Computed values

DFT-LDA gives the ReSTe(001) surface [F-43m, no. 216] (15.1 Å film) a theoretical bandgap of 0.0 eV. In the lab, GaAlO3 (alloy, R-3c) shows a band gap of 6.45 eV (film, XPS energy-loss onset). PBE+D3(BJ) predicts that a freestanding sheet of GaAlO3 [R3m, no. 160] (3 layers) has a theoretical bandgap of 0.0 eV. HSE predicts that Pb2STe [Pmm2] has a theoretical bandgap of 0.9 eV. HSE predicts that a freestanding sheet of ordered PdTe0.5Se1.5 (remark: doubtful: the step to a band edge, which was taken from another method's bands, may not hold here) has a theoretical bandgap of 2.0 eV. Experiment gives bulk GeTe (R3m) an optical gap of 0.8 eV (crystalline, approximate absorption edge, probably Burstein-shifted above the true gap). HSE06@PBE predicts that the α-GeTe(11-20) surface [R3m, no. 160] (12.7 Å film) has a theoretical bandgap of 1.0 eV. GW (G0W0@PBE) predicts that Mg2TiGeO6 [R3, no. 146] has a theoretical bandgap of 5.3 eV. As measured, bulk Zr2Ir (I4/mcm) has a band gap of 0 eV (a metal, no gap). optB88-vdW gives the (101) surface of Zr2Ir [I4/mcm] (8.5 Å film) a theoretical bandgap of 0.0 eV. Measurements on InSe (P-6m2) find an optical gap of 1.9 eV (film, 2 layers, 300 K, photoluminescence). PBE+D3 gives a freestanding sheet of ε-InSe (3 layers) a theoretical bandgap of 0.8 eV. GGA-PBEsol predicts that the Sc2OSSe(11-20) surface [P63mc, no. 186] (5.3 Å film) has a theoretical bandgap of 1.5 eV. r²SCAN gives the Sn2PbSi(010) surface [P21/m, no. 11] (8.9 Å film) a theoretical bandgap of 0.0 eV. HSEsol gives scheelite-type AgReO4 a theoretical bandgap of 3.9 eV. HSE gives the (11-20) surface of In3GaN4 [R3m] (5.2 Å film) a theoretical bandgap of 1.4 eV. r²SCAN predicts that a (110) film of NaYAgIn (about 8 Å thick, with Cd for the outermost In) has a theoretical bandgap of 0.0 eV. HSE gives the ordered Hf0.25Zr0.75O2(001) surface [Immm, no. 71] (6.9 Å film) a theoretical bandgap of 5.3 eV. GGA-PBEsol predicts that the NiCu5(010) surface [Cmmm, no. 65] (21.2 Å film) has a theoretical bandgap of 0.0 eV. Measurements on bulk HgSe (F-43m) find a band gap of 0.0 eV (zero-gap material). GGA-PBEsol gives the cinnabar-type HgSe(10-10) surface (6.1 Å film) a theoretical bandgap of 0.8 eV. DFT-LDA predicts that Mg4Se3Te [Cm] has a theoretical bandgap of 1.9 eV. HSE06@PBE predicts that Sb4Se3STe2 [Pm, no. 6] (remark: doubtful: the step to a band edge, which was taken from another method's bands, may not hold here) has a theoretical bandgap of 0.3 eV. As measured, bulk MnNi3 (ordered fcc, Pm-3m) has a band gap of 0 eV (metallic, no gap). GGA-PBE gives the (111) surface of L12 MnNi3 [Pm-3m] (6.2 Å film) a theoretical bandgap of 0.0 eV. In experiments on AlN (P63mc), the band gap is 6.2 eV (2H, 300 K). GGA-PBEsol predicts that AlN has a theoretical bandgap of 4.0 eV. r²SCAN predicts that RuPt [Pmn21] has a theoretical bandgap of 0.0 eV. PBE0 predicts that the (110) surface of GeSiO4 [I41md] (4.3 Å film) has a theoretical bandgap of 5.8 eV. HSE06@PBE gives the alpha-CdSO4(100) surface [Pmn21, no. 31] (16.4 Å film) a theoretical bandgap of 4.6 eV. In experiments on Mg0.5Zn0.5O (alloy), the band gap is 4.5 eV (film). HSEsol gives the ordered Mg0.5Zn0.5O(11-20) surface [R3m, no. 160] (8.2 Å film) a theoretical bandgap of 3.4 eV. PBE0@PBE gives Sb2S2BrI [Pmn21, no. 31] a theoretical bandgap of 3.0 eV. r²SCAN gives a sheet of GeSb2Se2Te2 [R3m] (2 layers) a theoretical bandgap of 0.0 eV. GGA-PBEsol gives a (10-10)-cut slab of Ta2GaC (about 8 Å thick (on the ordered crystal's own axes)) a theoretical bandgap of 0.0 eV. GW (G0W0@PBE) gives B3P2N [Cmc21, no. 36] a theoretical bandgap of 2.5 eV. HSE predicts that the GaAlPSb(11-20) surface [P3m1, no. 156] (16.4 Å film) has a theoretical bandgap of 1.1 eV. GGA-PBE gives the AuSbTe2(11-20) surface [R3m, no. 160] (4.1 Å film) (remark: doubtful: the gap is so narrow that the bands may be crossed or inverted) a theoretical bandgap of 0.1 eV. Measurements on bulk YNbO4 (C2/c) find a band gap of 4.4 eV (transmittance). GGA-PBEsol predicts that the YNbO4(100) surface [P21, no. 4] (15.3 Å film) has a theoretical bandgap of 2.7 eV. Measurements on GeSe (Pnma) find a band gap of 1.26 eV (nanostructure, 4 layers, diffuse reflectance). rev-vdW-DF2 gives a freestanding sheet of α-GeSe (3 layers) a theoretical bandgap of 0.9 eV.